We ran GAM on Nb3MoRu2 in P4/mmm (remark: doubtful) and found that its density of states within about 0.2 eV of the Fermi energy is 0.801 states/eV per atom. When tetragonal BaTi₂SnO₆ in P4/mmm is calculated with r2SCAN meta-GGA, the a-axis length is 3.962 Å, the length of lattice vector c is 7.907 Å, the crystal density is 5.989 g/cm3 and the average nearest-neighbor distance ⟨dNN⟩ is 2.133 Å. When BaBe2CdB2O6F2 in P-3 is calculated with DFT (PBEsol), the average electron effective mass is 0.63 m0. When ScTa2Ga4 in I4/mmm is calculated with HSEsol, the cell volume per atom is 16.8 Å3/atom. When tetragonal Ca₂Mo₂NO₅ in P4/mmm is calculated with MACE-MPA-0 (machine-learned potential), the stiffness matrix element C44 is 54.32 GPa, the νH is 0.334, the polycrystalline longitudinal elastic wave velocity vl is 7.154 km s⁻¹, the transverse acoustic velocity vT in polycrystalline form is 3.571 km s⁻¹ and the θD^el is 508.3 K. We ran DFT-LDA on hexagonal In₃AuAl₃Ge₂ in P-62m (biaxially strained by -1.2% in the (10-10) plane) (remark: doubtful) and found that its density of states within about 0.2 eV of the Fermi energy is 0.358 states/eV per atom. We ran HSE06 hybrid DFT on delafossite copper scandium oxide in R-3m and found that its calculated E_gap is 3.63 eV. Experiment gives it an optical gap of 3.88 eV (3-layer polytype, powder, UV-vis absorption spectra). We ran r2SCAN meta-GGA on Pt2Co3In3 in P-62m and found that its crystal density is 11.18 g/cm3, its average nearest-neighbor distance ⟨dNN⟩ is 2.561 Å, its a-axis length is 6.295 Å, its length of lattice vector c is 3.946 Å and its mean bond length between the Pt site and its 9 nearest neighbours is 2.741 Å. When LaGaH4F2 in I4/mmm is calculated with DFT (PBEsol), the crystal density is 3.039 g/cm3, the length of lattice vector c is 8.623 Å and the mean bond length between the La site and its 6 nearest neighbours is 2.276 Å. When tetragonal FePt₂Ga in I4/mmm (-2% [001] uniaxial strain) is calculated with PET-OMat-S (machine-learned potential), the cell volume per atom is 14.4 Å3/atom. When Mg2V2O7 in P-1 is calculated with HSE06+BSE, the binding energy of the lowest Q = 0 exciton is 1.895 eV and the lowest dipole-allowed exciton energy is 2.919 eV. When ilmenite-type cadmium titanium oxide (P = 6 GPa) is calculated with PET-OMAD-S (machine-learned potential), the cell volume per atom is 11.3 Å3/atom. In experiments on CdTiO3 (R-3) at ambient pressure, the volume is 11.85 Å³/atom (diffraction). When hexagonal BaLiSi in P6₃/mmc is calculated with r2SCAN meta-GGA (remark: doubtful: it relaxed to a cell whose proportions differ from the given one's by over 8%), the density of states within about 0.2 eV of the Fermi energy is 1.435 states/eV per atom, the polycrystalline shear modulus in the Voigt-Reuss-Hill approximation is 7.43 GPa, the Young's modulus (Voigt–Reuss–Hill average) is 20.48 GPa, the stiffness matrix element C11 is 41.56 GPa, the stiffness matrix element C12 is 26.49 GPa and the stiffness matrix element C13 is 25.77 GPa. When ZnSc4As4S in R3m is calculated with r2SCAN meta-GGA, the cell volume per atom is 26.7 Å3/atom. We ran DFT-LDA on rhombohedral Ti₄IrNi₃ in R-3m and found that its density of states within about 0.2 eV of the Fermi energy is 1.293 states/eV per atom. We ran DFT-LDA on trigonal HfMo₂CrN₄ in P3m1 and found that its density of states within about 0.2 eV of the Fermi energy is 0.498 states/eV per atom, its spin polarization near the Fermi level is 19.64 % and its highest spin magnetic moment among all atomic sites is 1.332 Bohr magnetons. We ran r2SCAN meta-GGA on monoclinic Ni₅InCu₄Bi₂ in Cm (cell parameters taken from Ni₅AgCu₄Bi₂) and found that its density of states within about 0.4 eV of the Fermi energy is 0.519 states/eV per atom. When Mn2Pt3 in I4/mmm is calculated with r2SCAN meta-GGA (remark: not the ground state), the density of states within about 0.2 eV of the Fermi energy is 0.367 states/eV per atom, the spin polarization near the Fermi level is 4.52 % and the highest spin magnetic moment among all atomic sites is 4.052 Bohr magnetons. When Sc4PtNi2Ga in R-3m is calculated with vdW-DF-cx, the calculated E_gap is 0.00 eV. When Ge3SeS5 in R3 is calculated with WC, the calculated E_gap is 0.43 eV. When H2Ca2O3 in P-3m1 (+1.6% uniaxial strain along [11-20], other dimensions held) is calculated with rev-vdW-DF2 (remark: doubtful), the harmonic mean of the directional hole effective masses is 1.496 m0. We ran DFT (PBEsol) on tetragonal titanium tritelluride in P4/mmm (biaxially strained by +2% in the (110) plane) and found that its cell volume per atom is 28.4 Å3/atom. When TaB in Fm-3m (on the lattice of TaC) is calculated with HSE06 hybrid DFT, the calculated E_gap is 0.00 eV. In the lab, unstrained TaB (Cmcm) shows a band gap of 0 eV (a metal, no gap). When triclinic C₃H₇NO₂ in P-1 (P = 1 GPa) is calculated with rVV10 (remark: doubtful: it relaxed to a cell whose proportions differ from the given one's by over 8%), the harmonic mean of the directional hole effective masses is 6.043 m0.